Calculated properties

Within DFT-r2SCAN, monoclinic Zr3CoBi (space group P21/m, No. 11) is found to have a DOS near EF (about ±0.2 eV) of 0.785 states/eV per atom.
Within DFT (LDA), tetragonal Au2CuSb (space group P4/mmm, No. 123) is found to have an average volume per atom of 17.5 A^3/atom.
Within PET-OMat-S+D3(BJ) (machine-learned potential), trigonal HfSn2SSe5 (space group P3m1, No. 156) ([1-100] axis strained uniaxially by -0.75%) is found to have an average volume per atom of 24.8 A^3/atom.
rhombohedral MgVBr6 (space group R-3, No. 148) ((0001) in-plane biaxial strain of +3%) was studied in DFT-r2SCAN, where its lattice parameter along the a axis equals 6.660 Å, its lattice parameter c equals 17.20 Å, its mass density equals 4.182 g/cm3, its average nearest-neighbor distance ⟨dNN⟩ equals 2.525 Å, its shortest Mg–neighbor distance in the first coordination shell equals 2.695 Å and its distance from Mg to its farthest first-shell neighbor equals 2.695 Å.
tetragonal TaNbCo4Mo2 (space group P-4m2, No. 115) was studied in OFR2, where its DOS near EF (about ±0.2 eV) equals 1.324 states/eV per atom.
LaFCl2 (space group R3m) was studied in rev-vdW-DF2 (remark: doubtful: the pseudopotential, basis or grid may have caused an error), where its conduction-band effective mass equals 2.12 m₀.
Within DFT-PBEsol, tetragonal Fe4CoGa5 (space group P4/mmm, No. 123) ((001) in-plane biaxial strain of +2%) is found to have a magnetic moment of 0.25 μB per atom.
Within DFT-PBEsol, trigonal Ba2NiF6 (space group P-3m1, No. 164) is found to have a highest spin moment of any atom of 1.658 μ_B. Experimentally, Ba2NiF6 (tetragonal, I4/mmm) has an ordered moment of 1.9 μB (for Ni, 4.2 K).
Within MEAM (force field), tetragonal MnFe6Ni7 (space group P4/mmm, No. 123) is found to have an average volume per atom of 11.5 A^3/atom.
Within DFT-r2SCAN, orthorhombic FeCoPtNi (space group Pmmm, No. 47) ((001) in-plane biaxial strain of +1%) is found to have a theoretical energy band gap of 0.00 eV.
Within DFT-r2SCAN, monoclinic Sr6AsP2At3 (space group C2/m, No. 12) ([100] axis strained uniaxially by -1%) is found to have a lattice parameter along the a axis of 7.867 Å, a lattice constant b of 13.79 Å, a lattice parameter c of 16.30 Å, a mass density of 4.919 g/cm3, an average nearest-neighbor distance ⟨dNN⟩ of 3.179 Å and a shortest P–neighbor distance in the first coordination shell of 3.021 Å.
Within WC, cubic HfPo (space group Fm-3m, No. 225) (remark: doubtful) is found to have a ⟨vF⟩ of 5.326 10⁵ m/s.
Within PBEsol+SOC, NdPd2Sn2 (space group I4/mmm) (remark: doubtful) is found to have a DOS near EF (about ±0.2 eV) of 1.702 states/eV per atom.
Within GLLB-SC, triclinic C16H11IO (space group P1, No. 1) (at 2 gigapascals) is found to have a conduction-band effective mass of 2.50 m₀.
tetragonal Mn2CoPd9 (space group I4/mmm, No. 139) (I4/mmm ordering, 67% unlike pairs) was studied in SevenNet-0 (machine-learned potential), where its average volume per atom equals 15.0 A^3/atom.
Within DFT (LDA), InCuBi2O2S2 (space group P-4m2) is found to have an average volume per atom of 17.9 A^3/atom.
orthorhombic Zr4N3 (space group Cmmm, No. 65) ((001) in-plane biaxial strain of -2.4%) was studied in DFT-r2SCAN, where its lattice parameter along the a axis equals 6.323 Å, its lattice constant b equals 8.948 Å, its lattice parameter c equals 3.325 Å, its mass density equals 7.184 g/cm3, its average nearest-neighbor distance ⟨dNN⟩ equals 2.227 Å and its shortest N–neighbor distance in the first coordination shell equals 2.213 Å.
rhombohedral Li3CuBr6 (space group R3, No. 146) was studied in BEEF-vdW, where its highest spin moment of any atom equals 0.573 μ_B.
cubic Rb3CrTe4 (space group I-43m, No. 217) ((001) in-plane biaxial strain of -0.5%) was studied in SOGGA, where its magnetic moment equals 0.12 μB per atom.
Within DFT-HSE06, LiFeBr2I2 (space group C2) (+1.5% biaxial strain in the (001) plane) is found to have a magnetic moment of 0.00 μB per atom.
Y3Li4Ge4 (space group Immm) was studied in DFT-r2SCAN, where its θD from elastic constants equals 411.2 K.
orthorhombic ordered Mg0.5Cd0.5Se (space group Amm2, No. 38) ((100) in-plane biaxial strain of -0.5%) was studied in DFT-HSE06, where its distance from Cd to its farthest first-shell neighbor equals 2.775 Å and its (100) out-of-plane strain equals 0.316 %.
PtCu (space group C2/m) was studied in DFT-r2SCAN, where its formation enthalpy equals -0.15 eV atom⁻¹.
cubic Mg6TiO8 (space group Fm-3m, No. 225) was studied in DFT-PBEsol, where its formation enthalpy equals -2.88 eV atom⁻¹.
Within rev-vdW-DF2, Zr3S2Te2Se2 (space group P1) (P1 order with 60% unlike pairs) is found to have a total energy with respect to the P1 configuration with 67% unlike-atom pairs of 0.726 meV/atom.
Within DFT-PBEsol, Au (space group Fm-3m) (+1.5% biaxial strain in the (111) plane, other dimensions held) (remark: doubtful) is found to have a strain-induced change in total energy of 7.573 meV/atom.
Within DFT-r2SCAN, Cr7S8 (space group C2/m) (on the lattice of Cr7Se8) is found to have a DOS near EF (about ±0.4 eV) of 0.384 states/eV per atom, a spin polarization P close to the Fermi level of 83.63 % and a highest spin moment of any atom of 3.743 μ_B.
Within DFT-PBEsol, orthorhombic MnMoAs2 (space group Pmn21, No. 31) (90° spiral spin structure) is found to have an average nearest-neighbor distance ⟨dNN⟩ of 2.452 Å.
orthorhombic ZnAl5 (space group Cmmm, No. 65) (at the lattice parameters of ZnGa5) was studied in DFT-PBEsol, where its DOS near EF (about ±0.2 eV) equals 0.400 states/eV per atom.
hexagonal Ru9Pt (space group P-6m2, No. 187) (at 10 gigapascals) was studied in DFT-PBEsol, where its average volume per atom equals 13.1 A^3/atom.
Within DFT-HSE06, MoP (space group I41md) is found to have a theoretical energy band gap of 0.00 eV. In experiments on MoP (P-6m2), the band gap is 0 eV (a metal, no gap).
Within DFT-PBEsol, orthorhombic Ir2InB (space group Cmcm, No. 63) is found to have a formation enthalpy of -0.18 eV atom⁻¹.